Simulation summary

Within HSE06, the Ta-Ir-Cu-Ga compound TaIrCuGa (F-43m, cubic) is found to have a calculated energy band gap of 0.96 eV.

SrPd2SnSi (strontium palladium tin silicide) (P4/nmm, tetragonal) was studied in HSE06, where its calculated energy band gap equals 0.00 eV.

Ag3CrCl7 (silver chromium chloride) (Cm, monoclinic) was studied in HSE06, where its calculated energy band gap equals 0.00 eV.

Ba2IrN (barium iridium nitride) (P4/mmm, tetragonal) was studied in HSE06, where its calculated energy band gap equals 0.00 eV.

C8H24N4O20P4 (P-1) was studied in HSE06, where its calculated energy band gap equals 7.01 eV.

Hg2CdF8 (mercury cadmium fluoride) (P-1, triclinic) was studied in HSE06, where its calculated energy band gap equals 1.83 eV.

Within HSE06, Rb3Ce2HoS6 (rubidium cerium holmium sulfide) (C2/m, monoclinic) (remark: 4f levels left out) is found to have a calculated energy band gap of 2.94 eV.

Within HSE06, AlNb(PO4)2(SO4) (Cc, monoclinic) is found to have a calculated energy band gap of 4.36 eV.

Within r2SCAN, the Sr-Cu-Ga compound Sr3Cu2Ga9 (Immm, orthorhombic) is found to have a calculated energy band gap of 0.00 eV.

Within HSE06, LiFe2P3O10 (P21/m, monoclinic) is found to have a calculated energy band gap of 4.02 eV.

Li3Ni2RuO6 (lithium nickel ruthenium oxide) (C2/m, monoclinic) was studied in HSE06, where its calculated energy band gap equals 1.94 eV.

Within HSE06, Rb3AuO (P63/mmc) is found to have a calculated energy band gap of 1.94 eV.

Measurements on B4C (R-3m) find a band gap of 2.09 eV (boron carbide, exact stoichiometry not stated; later revised value). B4C (Cm, monoclinic) was studied in GW (G0W0 from r²SCAN), where its calculated energy band gap equals 4.04 eV.

La2CeAu2Zn2Si4 (Immm, orthorhombic) was studied in r2SCAN, where its calculated energy band gap equals 0.00 eV.

Experiment gives BaRu2As2 (I4/mmm) a band gap of 0 eV (a metal, no gap). Within HSE06, ThCr2Si2-type BaRu2As2 (I4/mmm, tetragonal) is found to have a calculated energy band gap of 0.00 eV.

Within HSE06, CaMn8O16 (calcium manganese oxide) (Pc, monoclinic) is found to have a calculated energy band gap of 1.80 eV.

NaEuP2S6 (P-1, triclinic) was studied in HSE06, where its calculated energy band gap equals 0.38 eV.

RbLiSnSe2 (rubidium lithium tin selenide) (C2/m, monoclinic) was studied in HSE06, where its calculated energy band gap equals 1.77 eV.

Tl2Ba2Ca3Cu4O12 (I4/mmm) was studied in r2SCAN, where its calculated energy band gap equals 0.00 eV.

C5H5NCl2 (P21/m, monoclinic) was studied in HSE06, where its calculated energy band gap equals 3.99 eV.

Within HSE06, ZrOTe (P4/nmm, tetragonal) is found to have a calculated energy band gap of 1.29 eV.

Within HSE06, Sb(CH3)(N3)2 (P-1, triclinic) is found to have a calculated energy band gap of 3.67 eV.

Li3Ce3InS8 (lithium cerium indium sulfide) (R-3m, rhombohedral) was studied in HSE06, where its calculated energy band gap equals 1.26 eV.

Y4ScP5 (yttrium scandium phosphide) (I4/m, tetragonal) was studied in HSE06, where its calculated energy band gap equals 0.00 eV.